DFT results

According to HSE06, a (100) surface slab of Ir-Ni compound Ir3Ni (~8 Å thick, outermost Ir replaced by Be) has a calculated band gap of 0.0 eV. According to HSE12s, a (010)-oriented surface of La-Ru-Sn compound La5RuSn2 (Pbam, orthorhombic) (18.7 Å slab) has a calculated band gap of 0.0 eV. According to GGA-PBEsol, a (100)-oriented surface of Hf-Ta-Ag compound HfTaAg (P4/nmm, tetragonal) (13.5 Å slab) has a calculated band gap of 0.0 eV. Experiment gives ZrTiO4 (alloy, Pbcn) a band gap of 3.65 eV (diffuse reflectance at room temperature). According to r2SCAN0, the zirconium titanium oxide ZrTiO4 (P2/c, monoclinic) has a calculated band gap of 5.8 eV. According to HSE12s, the Zr-Al compound Zr2Al3 (P4/m, tetragonal) has a calculated band gap of 0.0 eV. At the HSE06 level, the (010) surface of Ca2Pt2Cd (Immm) (11.6 Å film) shows a calculated band gap of 0.0 eV. At the N12 level, Ag2Cu3In (Cm) shows a calculated band gap of 0.0 eV. According to optB88-vdW, the Sr-Ca-Cu compound SrCa2Cu9 (C2/m, monoclinic) has a calculated band gap of 0.0 eV. According to HISS+SOC, an isolated sheet of Sb2OSSe (C2/m, monoclinic) (1 layer thick) has a calculated band gap of 2.6 eV. Experiment gives bulk BiSeI (SbSI type, Pnma) a band gap of 1.32 eV. According to HSE06@PBE, a BiSeI(010) slab (Pnma, orthorhombic) (6.3 Å slab) has a calculated band gap of 2.1 eV. At the HSEsol level, a (10-10)-oriented surface of cadmium mercury sulfide CdHgS2 (R-3m, rhombohedral) (7.1 Å slab) shows a calculated band gap of 1.2 eV. According to HSEsol, the (11-20) surface of RbLiPbCl6 (P312) (13.2 Å film) has a calculated band gap of 1.4 eV. According to r²SCAN, Mo2CrWMn2Al2 (P-4m2) (remark: doubtful) has a calculated band gap of 0.0 eV. At the HSE06 level, GeSi2C3 (Cm, monoclinic) shows a calculated band gap of 1.2 eV. According to SG4, the La-Al-Ga compound La3Al2Ga2 (Immm, orthorhombic) has a calculated band gap of 0.0 eV. According to HSE06, a (111) film of Cu3Sn (about 9 Å thick, with In for the outermost Sn) has a calculated band gap of 0.0 eV. According to r2SCAN+rVV10, a (10-11)-oriented surface of La-Al compound La6Al7 (R-3m, rhombohedral) (5.0 Å slab) has a calculated band gap of 0.0 eV. At the HSE06 level, a (100)-oriented surface of Mg-In-Sn compound Mg7InSn2 (I4/mmm, tetragonal) (7.2 Å slab) shows a calculated band gap of 0.0 eV. According to HISS, a (101)-oriented surface of Ca-Pd-Ag compound Ca5PdAg4 (P4/mmm, tetragonal) (10.6 Å slab) has a calculated band gap of 0.0 eV. At the HISS level, the scandium indium gallium nitride ScIn3GaN5 (Imm2, orthorhombic) shows a calculated band gap of 2.0 eV. At the HSE06 level, SrCaGe (P4/nmm) shows a calculated band gap of 0.9 eV. At the PBEsol+DMFT level, the rhodium gallium antimonide RhGaSb (F-43m, cubic) shows a calculated band gap of 0.0 eV. At the HSE06 level, a (100)-oriented surface of cadmium zinc sulfide Cd3Zn2S5 (C2, monoclinic) (8.9 Å slab) shows a calculated band gap of 2.3 eV. According to LDA, a BiAsS3(010) slab (Pnma, orthorhombic) (5.7 Å slab) has a calculated band gap of 0.7 eV. According to HSE06, a (11-20)-oriented surface of cesium lead thallium chloride CsPbTlCl6 (P312, trigonal) (3.6 Å slab) has a calculated band gap of 3.7 eV. According to r²SCAN, a (110)-oriented surface of Mg-Zr-Rh compound MgZr2Rh (P4mm, tetragonal) (4.6 Å slab) has a calculated band gap of 0.0 eV. At the HSE06 level, a NaHF2(001) slab (Pnnm, orthorhombic) (8.6 Å slab) shows a calculated band gap of 8.6 eV. At the HSE03 level, a (101)-oriented surface of Sc-Pt-Au compound Sc5PtAu4 (P4/mmm, tetragonal) (13.2 Å slab) shows a calculated band gap of 0.0 eV. As measured, UAs (Fm-3m) has a band gap of 0 eV (a metal, no gap). According to HSE06, B2 UAs has a calculated band gap of 0.0 eV. At the GGA-PBEsol level, a (0001)-oriented surface of barium manganese arsenide BaMn3As3 (P63/m, hexagonal) (6.1 Å slab) (remark: doubtful: the gap is so narrow that the bands may be crossed or inverted) shows a calculated band gap of 0.0 eV. At the HSE06 level, a (100)-oriented surface of V-Mo compound V5Mo2 (C2/m, monoclinic) (4.5 Å slab) shows a calculated band gap of 0.0 eV. At the LDA level, Cs2PtF4Br2 (I4/mmm) shows a calculated band gap of 1.5 eV.